Calculated properties

Zr2CP [P-3m1] by GGA-PBEsol → volume 15.3 Å³/atom
antiperovskite Lu3InN [Pm-3m] by PET-OMAD-S (machine-learned potential) → volume 19.9 Å³/atom; vs expt.: volume = 20.39 Å³/atom (diffraction)
BeZnS2 [P-4m2], -1.2% uniaxial strain along [100] by LDA → volume 16.0 Å³/atom
galena (lead monosulfide), +2% biaxial strain in the (001) plane by r²SCAN → volume 27.6 Å³/atom; vs expt.: unstrained PbS (Fm-3m): volume = 25.98 Å³/atom (200 K, diffraction)
gamma-TiCu [P4/nmm] by GGA-PBE → volume 14.4 Å³/atom; vs expt.: volume = 14.22 Å³/atom (diffraction)
RuIrAgTi [P3m1] by PET-MAD-S 1.6 (machine-learned potential) → volume 15.1 Å³/atom
TiWRuIr [P4mm] by r2SCAN+SOC → volume 15.0 Å³/atom
antifluorite dipotassium selenide by LDA → volume 34.5 Å³/atom; vs expt.: volume = 37.69 Å³/atom (diffraction)
NbWGe4 [P4/mmm] by MACE-MPA-0 (machine-learned potential) → volume 16.0 Å³/atom
fcc elemental lead, at 2 GPa by PET-OMAD-S (machine-learned potential) → volume 28.7 Å³/atom; vs expt.: Pb (Fm-3m) at ambient pressure: volume = 30.33 Å³/atom (diffraction)
2H-germanium, at 1.5 GPa by r²SCAN → volume 22.4 Å³/atom; vs expt.: Ge (Fd-3m) at ambient pressure: volume = 22.64 Å³/atom (298 K, diffraction)
ordered Hf0.5Ti0.5O2 [I41/amd] by GGA-PBEsol → volume 12.1 Å³/atom
Ta2MoN3 [P-6m2] by PET-OMAD-S (machine-learned potential) → volume 10.4 Å³/atom
AgAl [P2/m] by EAM (force field) (remark: doubtful: it relaxed to a cell whose proportions differ from the given one's by over 8%) → volume 16.7 Å³/atom; vs expt.: AgAl (R-3m): volume = 17.18 Å³/atom (diffraction)
B2PSb [R3m], +3% biaxial strain in the (0001) plane by LAK → volume 16.1 Å³/atom
ordered CdS0.5Te0.5 [P-4m2], +1.5% biaxial strain in the (001) plane by PET-OMat-S (machine-learned potential) → volume 31.3 Å³/atom
ordered Zn0.25Cd0.75S [P-43m] by Stillinger-Weber (force field) → volume 23.5 Å³/atom
α-Sn [Fd-3m], +0.75% biaxial strain in the (110) plane by GFN1-xTB (tight binding) → volume 34.7 Å³/atom; vs expt.: unstrained Sn (Fd-3m): volume = 34.19 Å³/atom (diffraction)
3C-gallium monophosphide, -0.8% biaxial strain in the (001) plane by GGA-PBE → volume 21.0 Å³/atom; vs expt.: unstrained GaP (F-43m): volume = 20.24 Å³/atom (diffraction)
fluorite-type lanthanum dihydride [Fm-3m], -0.5% biaxial strain in the (001) plane by GGA-PBEsol → volume 14.5 Å³/atom; vs expt.: unstrained LaH2 (Fm-3m): volume = 15.17 Å³/atom (diffraction)
CsCl-type ScMg by LDA → volume 21.6 Å³/atom
BaSiF6 (barium fluosilicate) [R-3m] by WC → volume 13.0 Å³/atom; vs expt.: volume = 13.08 Å³/atom (diffraction)
AlBAs2 [P-4m2], at 2 GPa by PET-OMat-S (machine-learned potential) → volume 18.2 Å³/atom
NbRhCoAl [P4mm] by GGA-PBEsol → volume 13.4 Å³/atom
3C-metallic silver by EAM (force field) → volume 17.1 Å³/atom; vs expt.: volume = 17.05 Å³/atom (293 K, diffraction)
chalcopyrite Al0.5Ga0.5N by PET-OMAD-S (machine-learned potential) → volume 10.9 Å³/atom
SiC (carborundum) [P3m1], -2% uniaxial strain along [1-100] by Tersoff (force field) → volume 10.4 Å³/atom; vs expt.: unstrained SiC (R3m): volume = 10.33 Å³/atom (diffraction)
MoVC2 [R-3m] by PET-OMAD-S (machine-learned potential) → volume 9.5 Å³/atom
ZrTaC2 [P4/mmm] by r²SCAN → volume 12.0 Å³/atom
Pt (platinum) [Fm-3m], +3% biaxial strain in the (001) plane by SevenNet-l3i5 (machine-learned potential) → volume 15.9 Å³/atom; vs expt.: unstrained Pt (Fm-3m): volume = 15.09 Å³/atom (diffraction)
Nb2CSi [P-6m2] by GGA-PBEsol → volume 13.6 Å³/atom
diamond (carbon), at 6 GPa by r²SCAN → volume 5.6 Å³/atom; vs expt.: C (Fd-3m) at ambient pressure: volume = 5.67 Å³/atom (diffraction)